First-principles data

GFN1-xTB (tight binding) gives rhombohedral In₅GaAlN₇ (No. 160) (-0.5% uniaxial strain along [0001]) a mean atomic volume of 13.2 Å³/atom.

PET-OMAD-S (machine-learned potential) gives tetragonal Pb₄SnSe₃Te₂ (No. 107) (-2% biaxial strain in the (001) plane) a mean atomic volume of 29.1 Å³/atom.

SevenNet-l3i5 (machine-learned potential) gives tetragonal SrCaCoMoO₆ (No. 82) a mean atomic volume of 12.4 Å³/atom.

PET-OMat-S (machine-learned potential) predicts that orthorhombic FeCoNi (No. 62) has a mean atomic volume of 10.7 Å³/atom.

MS-PBEl gives rhombohedral BaAgAl₂ (No. 166) a mean atomic volume of 27.3 Å³/atom.

r2SCAN+D3(BJ) gives monoclinic W₂Mo₂S₂Te₅Se (No. 8) (-1.5% biaxial strain in the (001) plane) a mean atomic volume of 23.0 Å³/atom.

PET-OMAD-S (machine-learned potential) gives trigonal Ga₃B₃As₄Bi₂ (No. 156) (+3% uniaxial strain along [11-20]) a mean atomic volume of 20.6 Å³/atom.

GGA-PBEsol gives tetragonal TiPd₂NiGe₂ (No. 115) a mean atomic volume of 14.8 Å³/atom.

r²SCAN gives monoclinic SrTa₂P₂O₁₁ (No. 8) a mean atomic volume of 13.8 Å³/atom.

PET-OMat-S (machine-learned potential) gives monoclinic Ba₆Se₄S (No. 12) (-1% biaxial strain in the (100) plane) a mean atomic volume of 39.1 Å³/atom.

As measured, Se (P21/c) has a volume of 30.13 Å³/atom (diffraction). optB88-vdW gives orthorhombic elemental selenium (No. 67) a mean atomic volume of 30.8 Å³/atom.

GGA-PBEsol predicts that monoclinic Zn₃Cd₅Se₄Te₄ (No. 8) has a mean atomic volume of 28.8 Å³/atom.